Calculations on Pb4Sn2Mg2Te3S5 (space group P1, #1) with r2SCAN yield an average volume per atom of 29.1 Å³ per atom.

Calculations on Na2ScO6I (space group R-3, #148) with r2SCAN+D3(BJ) yield an average volume per atom of 11.5 Å³ per atom.

With SevenNet-0+D3(BJ) (machine-learned potential), we obtain for Sb2Si2O7 (space group C2/m, #12) (remark: doubtful: it relaxed to a cell whose proportions differ from the given one's by over 8%) an average volume per atom of 13.2 Å³ per atom.

With vdW-DF3-opt1, we obtain for LiMgLa2Au4Zn4 (space group C2/m, #12) an average volume per atom of 19.6 Å³ per atom.

With PBEsol, we obtain for YNi2Cu (space group R-3m, #166) an average volume per atom of 15.6 Å³ per atom.

Calculations on V2Rh3 (space group Immm, #71) with PBEsol yield an average volume per atom of 13.3 Å³ per atom.

Calculations on SrLaZn2Si2 (space group P-3m1, #164) with r2SCAN+D4 yield an average volume per atom of 22.9 Å³ per atom.

In experiments on SrAuBi (P63/mmc), the volume is 28.80 Å³/atom (diffraction). With HSE06, we obtain for SrAuBi (space group F-43m, #216) an average volume per atom of 30.2 Å³ per atom.

Calculations on Sn4BiTe5 (space group I4/m, #87) with PET-MAD-S 1.6 (machine-learned potential) yield an average volume per atom of 32.9 Å³ per atom.

With LDA, we obtain for Sr2TiSnO6 (space group Fm-3m, #225) an average volume per atom of 12.2 Å³ per atom.

With PBEsol, we obtain for Ta3Mo (space group Pmma, #51) an average volume per atom of 17.0 Å³ per atom.

Calculations on Cu2I4BrCl (space group Pm) with SevenNet-l3i5 (machine-learned potential) yield an average volume per atom of 33.5 Å³ per atom.